Computed values

Compound	Symmetry	Case	Theory	Remark	Result	measured
CuSn2	Fm-3m	-	LDA+SOC	-	atomic volume 21.2 Å3/atom	-
YLaO2Te	#107	-	LDA	-	CBM effective mass 6.95 m₀	-
intermetallic ScAu3Al2	#123	-	PBEsol	without LO-TO splitting	top zone-centre optical mode 251 cm⁻¹	-
GeTiO4	#9	-	r2SCAN	-	E_form -2.46 eV atom⁻¹	-
manganese aluminum carbide (Mn4AlC)	#97	-	HSE06	-	lowest zone-center optical phonon frequency (negative if imaginary) 94.08 cm⁻¹	-
intermetallic Mo2Co	#140	-	BEEF-vdW	-	density of states N(E) averaged over approximately E_F ± 0.2 eV 1.127 states/eV per atom	-
magnesium calcium fluoride (MgCa2F6)	#162	+3% axial strain in the [0001] direction	LDA	-	elastic strain energy 1.427 meV per atom; uniaxial stress (+ tensile, − compressive) 1.528 GPa	-
LuLiSi2O6	#148	-	HSE06	-	calculated bandgap 6.48 eV	-
B2NP	#156	+3% biaxial (10-10) strain at constant perpendicular cell length	N12	-	lowest zone-center optical phonon frequency (negative if imaginary) 290.5 cm⁻¹	-
intermetallic V2Pd3	#139	-	BEEF-vdW	without LO-TO splitting	top zone-centre optical mode 260 cm⁻¹	-
strontium orthogermanate	#14	-	RS-DDH	-	calculated minimum direct band gap 6.801 eV	-
strontium lead copper oxide (SrPbCu4O4)	#119	-	WC	-	calculated bandgap 1.34 eV	-
Ti4AuAg	P4/mmm	-	HISS	-	calculated bandgap 0.00 eV	-
intermetallic HfAg5	#123	-	r2SCAN	doubtful: the k-mesh, or the interpolation on it, may be too coarse	unit-cell parameter a 2.982 Å; lattice parameter c 12.13 Å	-
CaGe4O9	#5	-	MACE-MPA-0 (machine-learned potential)	without LO-TO splitting	top zone-centre optical mode 827 cm⁻¹	-
ErPdSn	P-62m	-	MS1	-	density of states N(E) averaged over approximately E_F ± 0.2 eV 1.813 states/eV per atom; DOS spin polarization near E_F -81.04 %; highest spin magnetic moment among all atomic sites 2.800 μ_B	ErPdSn (Pnma): ordered moment = 9 μB (for Er, at 1.5 K)
Ca3SnTe4	Pm-3m	-	PBEsol	-	G_Hill 24.22 GPa; Hill-averaged Young's modulus 60.82 GPa; highest phonon frequency at q = 0 for the cell used in the calculation 169.2 cm⁻¹; ν_VRH 0.256; longitudinal sound speed in the polycrystalline material 3.858 km s⁻¹; polycrystalline transverse sound velocity 2.210 km s⁻¹	-
intermetallic CaAlAg4	#216	-	HSE06	-	density of states N(E) averaged over approximately E_F ± 0.2 eV 0.450 states/eV per atom	-
ordered Sn0.25Si0.75	#115	at 0.5 GPa	vdW-DF-C09	-	atomic volume 23.7 Å3/atom	-
Sn2Pb2SSe3	R3m	-	TASK	-	CBM effective mass 0.19 m₀	-
Co2La2O3S2	#139	-	PBEsol	not the ground state	compression modulus 86 GPa	-
intermetallic TiCu2Ga	#123	-	PBEsol	without LO-TO splitting	top zone-centre optical mode 281 cm⁻¹	-
cobalt germanide (Co3Ge)	#221	-	HSE06	-	net magnetic moment μ 1.27 Bohr magnetons per atom	-
cesium sodium sulfide (CsNaS)	#187	-	HSE06	-	elastic stiffness coefficient c13 6.37 GPa; elastic stiffness coefficient c33 34.50 GPa; elastic stiffness coefficient c44 7.18 GPa; ν_VRH 0.282; longitudinal sound speed in the polycrystalline material 3.210 km s⁻¹; polycrystalline transverse sound velocity 1.770 km s⁻¹	-
calcium platinum nickel nitride (Ca2PtNiN)	#123	-	PBEsol	-	density of states N(E) averaged over approximately E_F ± 0.4 eV 0.388 states/eV per atom	-
cadmium selenate	#31	-	r2SCAN	-	calculated minimum direct band gap 3.135 eV	-
ordered GeS1.75Te0.25	#160	-	PBEsol	-	compression modulus 49 GPa	-
potassium lithium tin sulfide (KLiSnS2)	#12	-	PBEsol	-	compression modulus 17 GPa	-
Hf3ZrTa4N4	I4mm	-	optB86b-vdW	doubtful: it includes the strain energy of another functional's geometry	E_form -1.27 eV atom⁻¹	-
B2AsN	P-4m2	-	HSE06	-	atomic volume 9.4 Å3/atom	-
YBrCl2	P1	-	rVV10	doubtful: it relaxed to a cell whose proportions differ from the given one's by over 8%	lowest zone-center optical phonon frequency (negative if imaginary) 44.36 cm⁻¹	-
CrTaSiC3	#156	-	HSE06	-	calculated bandgap 0.00 eV	-